Calculated properties

monoclinic ScInNb2O8 (P2), 1/1 superlattice | HSE | average volume per atom 11.8 A^3/atom
La2Y2GePTe2 (Cmmm), 3 + 3 superlattice | PET-MAD-S 1.6 (machine-learned potential) | average volume per atom 29.4 A^3/atom
CuAu-ordered copper indium sulfide (P-4m2) | r²SCAN | average volume per atom 21.2 A^3/atom; vs measured: CuInS2 (I-42d): volume 21.22 Å³/atom (diffraction)
gamma-molybdenum monocarbide | r²SCAN | average volume per atom 10.4 A^3/atom
orthorhombic V5Pt (Cmmm) | HSE | average volume per atom 13.2 A^3/atom
1T-lithium titanium disulfide (P-3m1) | HISS | average volume per atom 15.5 A^3/atom; vs measured: volume 16.03 Å³/atom (diffraction)
orthorhombic ordered MgSe0.5S0.5 (Pmc21), 1/1 superlattice | r²SCAN | average volume per atom 24.3 A^3/atom
tetragonal Nb2MoCu (P4/mmm) | BEEF-vdW | average volume per atom 16.2 A^3/atom
BaSrZr2As4 (P-3m1), 2 + 2 superlattice | GGA-PBEsol | average volume per atom 24.9 A^3/atom
cubic Cu3In (Pm-3m) | SG4 | average volume per atom 13.7 A^3/atom
NaPoSe2 (I41/amd) | r²SCAN | average volume per atom 27.0 A^3/atom
Mn2C (I4/mcm) | PET-OMat-S (machine-learned potential) | average volume per atom 8.6 A^3/atom
hexagonal ordered TiSe0.5S0.5 (P-6m2), 4/4 superlattice | GFN1-xTB (tight binding) | average volume per atom 16.8 A^3/atom
cubic Pt3Au (Pm-3m) | EAM (force field) | average volume per atom 15.5 A^3/atom
Sr2Y2Ag2SeSTe4 (Amm2) | MACE-MPA-0 (machine-learned potential) | average volume per atom 28.8 A^3/atom
Ba2La4FeCo (R3m), 1 + 1 superlattice | r2SCAN+rVV10 | average volume per atom 35.5 A^3/atom
InCrFBrCl (Pmmm), 1 + 1 superlattice | r²SCAN | average volume per atom 22.3 A^3/atom
orthorhombic CrWB8 (Pmn21), 2/2 superlattice | GGA-PBEsol | average volume per atom 7.9 A^3/atom
orthorhombic Rh4CuAl3 (Pmmm) | MACE-MPA-0 (machine-learned potential) | average volume per atom 13.4 A^3/atom
alpha-PbO2-type SnO2 (Pbcn) | GGA-PBEsol | average volume per atom 12.0 A^3/atom; vs measured: SnO2 (P42/mnm): volume 11.92 Å³/atom (diffraction)
2H-AuAlO2 (P63/mmc) | GGA-PBEsol | average volume per atom 10.8 A^3/atom
hexagonal ordered LiTa0.5Nb0.5O2 (P-6m2), 1/1 superlattice | r²SCAN | average volume per atom 9.5 A^3/atom
orthorhombic AgNi (Cmmm) | WC | average volume per atom 13.7 A^3/atom
trigonal Sc2BiSb (P3m1), 2/2 superlattice | MACE-MPA-0 (machine-learned potential) | average volume per atom 26.6 A^3/atom
monoclinic Sr2AlInSn3 (C2/m), 2/2 superlattice | SevenNet-l3i5 (machine-learned potential) | average volume per atom 29.6 A^3/atom
rhombohedral Co4Fe (R-3m) | MACE-MPA-0 (machine-learned potential) | average volume per atom 11.2 A^3/atom
InGaP2 (Cmmm), 3 + 3 superlattice | GGA-PBEsol | average volume per atom 23.8 A^3/atom
orthorhombic CrFeIr2 (Pmm2) | r²SCAN | average volume per atom 12.5 A^3/atom
orthorhombic ordered MoAs0.5P0.5 (Pmm2), 2/2 superlattice | MACE-MPA-0 (machine-learned potential) | average volume per atom 15.1 A^3/atom
tetragonal Ta2Ni3 (P4/nmm) | MACE-MPA-0 (machine-learned potential) | average volume per atom 13.8 A^3/atom
monoclinic NbAsP (P2/c), 2/2 superlattice | PET-MAD-S 1.6 (machine-learned potential) | average volume per atom 17.3 A^3/atom
Pb3SnSe2S2 (Pmm2), 1 + 1 superlattice | PET-OMAD-S (machine-learned potential) (remark: doubtful) | average volume per atom 26.6 A^3/atom